Simulation summary

Within HSE06, MgGeN2 (Pmc2_1) is found to have a computed band gap of 3.42 eV. Measurements on MgGeN2 (Pna21) find a band gap of 4.28 eV (film, optical transmittance).
Within HSE06, Cs2Ti5O11 (C2/m) is found to have a computed band gap of 4.48 eV.
mercury oxide (Hg3O) (C2/m) (NSP calculation) was studied in r2SCAN+rVV10, where its computed band gap equals 0.00 eV.
strontium manganese mercury phosphide (Sr3Mn4Hg2P6) (C2/m) was studied in HSE06, where its computed band gap equals 1.23 eV.
Ce2AsON (P3m1) was studied in HSE06, where its computed band gap equals 0.98 eV.
silver chromium telluride (AgCrTe2) (R3m) was studied in HSE06, where its computed band gap equals 0.47 eV.
TmOI (P4/nmm) was studied in HSE06 (remark: 4f levels left out), where its computed band gap equals 4.31 eV.
Within DD-r2SCANH with spin-orbit coupling, NaSnCl3 (R3c) is found to have a computed band gap of 5.43 eV.
Within HSE06, HfNCl (Pmmn) is found to have a computed band gap of 3.28 eV. Experimentally, HfNCl (β, R-3m) has a band gap of 3.5 eV (indirect, approximate).
lithium magnesium sulfide (Li2MgS2) (P-3m1) was studied in HSE06, where its computed band gap equals 4.63 eV.
Within DD-r2SCANH with spin-orbit coupling, ThAg2As2 (P-3m1) is found to have a computed band gap of 1.33 eV.
BaB2O4 (Pbcn) was studied in r2SCAN, where its computed band gap equals 5.26 eV. As measured, BaB2O4 (R3c) has a band gap of 6.2 eV (direct).
Within HSE06, K2NiF4-type Rb2MgF4 is found to have a computed band gap of 8.74 eV.
yttrium silver sulfide (YAgS2) (Pnma) was studied in HSE06, where its computed band gap equals 3.16 eV.
wadeite-type K2Si4O9 was studied in r2SCAN, where its computed band gap equals 5.58 eV.
LaZnSbO (P4/nmm) was studied in HSE06, where its computed band gap equals 0.57 eV.